DFT results

compound; space group; system; method; remark; result; experiment
Cd2SSe; P3m1; (11-20) surface, 6.3 Å thin film; PBE0@PBE; -; valence band maximum below the vacuum level 6.9 eV; -
2H-tungsten(IV) sulfide; P63/mmc; sheet, layer count 4; LDA; -; cleaving energy 0.2 J m⁻²; -
InGa2Al2As5; R3m; (11-20) surface, 8.1 Å thin film; PET-MAD-S 1.6 (machine-learned potential); -; γ_surf 0.7 J m⁻²; -
CoNiSi4; -; (100) film, ~8 Å thick ({110} of the parent cubic lattice); PBE; -; density of electronic states g(E) within roughly 0.2 eV on either side of the Fermi level 0.408 states/eV per atom; -
alpha-gallia; -; neutral interstitial oxygen (O_{i}), Ga-rich limit, 40-atom supercell; LDA; doubtful: it includes the strain energy of another functional's geometry; defect formation enthalpy ΔH_f 5.9 eV; -
cubic BaZrO3; Pm-3m; Hf substituting for Zr, 1 in 7; HSE06@PBE; -; "theoretical largest energy gap near the Fermi level 5.024 eV; theoretical gap between the highest occupied and lowest unoccupied levels 5.024 eV"; undoped BaZrO3 (cubic perovskite, Pm-3m): band gap = 4.76 eV (UV-visible transmittance)
Al6P4SbAs; Cm; -; HSE06@PBE; -; theoretical band gap 1.8 eV; -
L12 PtNi3; Pm-3m; -; r²SCAN; -; theoretical band gap 0.0 eV; -
Si5GeN8; I-4; -; PET-OMat-S+D3(BJ) (machine-learned potential); -; "G_Hill 146.6 GPa; Young's modulus (Voigt–Reuss–Hill average) 366.8 GPa; alloy formation enthalpy from the I-43d parent compounds Ge3N4 and Si3N4 4.405 meV atom⁻¹; Voigt-Reuss-Hill Poisson ratio ν_VRH 0.252; empirically predicted hardness H_V 22.13 GPa; longitudinal wave velocity of the polycrystalline aggregate 10.63 km/s"; -
β-trisilicon tetranitride; -; neutral vacant nitrogen site (VN) (site 2 of 2), Si-rich limit, 28-atom supercell; PBE+D3(BJ); doubtful: it includes the strain energy of another functional's geometry; defect formation enthalpy ΔH_f 3.4 eV; -
Zr4CN3; R-3m; niobium replacing zirconium (NbZr) (next to 3 C and 3 N), substituted fraction x = 1/16; PBE; -; "unit-cell edge length a 3.264 Å; c-axis lattice parameter 32.03 Å; average distance from the dopant site to its 6 nearest neighbors 2.292 Å; relative change in mean atomic volume -0.799 %"; -
Ta3NbC4; P4/mmm; (110) surface, 4.5 Å thin film; PET-MAD-S 1.6 (machine-learned potential); -; γ_surf 1.8 J m⁻²; -
BiSbSe2Te; R3m; -; PBE+D3(BJ); -; atomic volume 29 Å^3/atom; -
Au4Al5Ga3; P-43m; -; r²SCAN; -; "density of electronic states g(E) within roughly 0.4 eV on either side of the Fermi level 0.279 states/eV per atom; alloy formation enthalpy from the Fm-3m parent compounds AuAl2 and AuGa2 1.837 meV atom⁻¹"; -
NaPd3; I4/mmm; platinum replacing palladium (PtPd) (site 1 of 2), substituted fraction x = 1/24; PBEsol; doubtful; density of electronic states g(E) within roughly 0.4 eV on either side of the Fermi level 0.905 states/eV per atom; -
Cd4ZnS3Se2; Cm; chlorine replacing sulfur (ClS) (site 1 of 3), substituted fraction x = 1/9; vdW-DF; doubtful; "net μ_spin per cell 0.000 μB; maximum spin magnetic moment on a single atom 0.000 μB"; -